Calculated properties

rhombohedral Al5NiCo2 (R-3m), at 3 GPa | MACE-MPA-0 (machine-learned potential) | volume per atom 14 Å³/atom
C2H4N2O2 (P21/c), at 6 GPa | r²SCAN+D3(BJ) | volume per atom 7 Å³/atom; vs measured: C2H4N2O2 (P21/c) at ambient pressure: volume 9.30 Å³/atom (diffraction)
Ni12AlSb3 (P4/mmm) | r²SCAN+rVV10 | volume per atom 12 Å³/atom
orthorhombic Mn6CrTi5 (Immm) | PBEsol | volume per atom 12 Å³/atom
rhombohedral HfZn2SiO6 (R3) | HISS | volume per atom 10 Å³/atom
orthorhombic Ag3Pt5 (Amm2), -0.5% biaxial strain in the (001) plane | PET-OMat-S (machine-learned potential) | volume per atom 16 Å³/atom
tetragonal AlCd4Hf5 (P4/mmm) | PBEsol+SOC | volume per atom 20 Å³/atom
rock-salt TaC (Fm-3m) | HSE06 | volume per atom 11 Å³/atom; vs measured: volume 11.04 Å³/atom (diffraction)
monoclinic ZnCuP2O7 (C2/m) | r²SCAN (remark: not the ground state) | volume per atom 11 Å³/atom
tetragonal Pd6Si (P4/mmm) | OFR2 | volume per atom 15 Å³/atom
monoclinic MoTa2S5Se (Cm) | HSE06+D3(BJ) | volume per atom 18 Å³/atom
tetragonal V5Se4 (I4/m) | r²SCAN | volume per atom 16 Å³/atom